C2HgN2 (I-42d), at 1.5 GPa by r2SCAN+D3(BJ) => volume 18.2 Å³ per atom; vs experiment: C2HgN2 (I-42d) at ambient pressure: volume = 20.90 Å³/atom (diffraction)
ScIr2Ga (Fm-3m), +1% biaxial strain in the (110) plane by SCAN+rVV10 => volume 14.7 Å³ per atom
MgZn4Se5 (I-4m2) by DFT-r2SCAN => volume 23.4 Å³ per atom
PbO2 (C2/m), at 3 GPa by DFT-PBEsol => volume 13.7 Å³ per atom; vs experiment: PbO2 (P42/mnm) at ambient pressure: volume = 13.87 Å³/atom (diffraction)
ordered CdSe0.5Te0.5 (P3m1) by GAM => volume 35.0 Å³ per atom
SnCd4Se5 (I-4), +3% biaxial strain in the (001) plane by DFT-PBEsol => volume 30.1 Å³ per atom
NbMoPd (P4/nmm), +1% biaxial strain in the (001) plane by TM => volume 16.2 Å³ per atom
CsNa2YCl6 (R3) by DFT-r2SCAN => volume 29.6 Å³ per atom
VCr3B2 (Fmm2), +1.6% uniaxial strain along [001] by DFT-HSE06 => volume 9.4 Å³ per atom
Mg2SeS3 (Pm) by PET-MAD-S 1.6 (machine-learned potential) => volume 21.5 Å³ per atom
V5Ga (P2/m) by DFT-r2SCAN => volume 13.4 Å³ per atom
Hf2CSn MAX phase by DFT-PBEsol => volume 17.0 Å³ per atom
Na5H4F (R-3m) by DFT-HSE06 => volume 13.5 Å³ per atom
Sr2PtAl (R3m), -1% uniaxial strain along [11-20] by DFT-r2SCAN => volume 34.0 Å³ per atom
Pt2CuGa2 (P-3m1) by DFT-PBEsol => volume 15.6 Å³ per atom
Ta3W2Co (P4/mmm) by SG4 => volume 15.8 Å³ per atom
AuIn2 (Fm-3m), -1.6% uniaxial strain along [111] by DFT-r2SCAN => volume 23.6 Å³ per atom; vs experiment: unstrained AuIn2 (Fm-3m): volume = 22.91 Å³/atom (diffraction)
Pd4AuSn (C2/m), +0.75% uniaxial strain along [001] by DFT-HSE06 => volume 16.1 Å³ per atom
TiIrRuSn (I-4m2) by SevenNet-0 (machine-learned potential) (remark: doubtful: it relaxed to a cell whose proportions differ from the given one's by over 8%) => volume 16.0 Å³ per atom
CaCrMnP2 (I-4m2) by PET-OMat-S (machine-learned potential) => volume 15.8 Å³ per atom
B33 ZrAl by DFT (LDA) => volume 18.7 Å³ per atom
strontium hexafluoroplumbate (P312) by rev-vdW-DF2 => volume 18.4 Å³ per atom; vs experiment: SrPbF6 (P42/mmc): volume = 15.20 Å³/atom (diffraction)
Sn6AsP5 (Cm) by SCAN+rVV10 => volume 26.0 Å³ per atom
RuB (P-6m2), -1% biaxial strain in the (10-10) plane by DFT-HSE06 => volume 9.7 Å³ per atom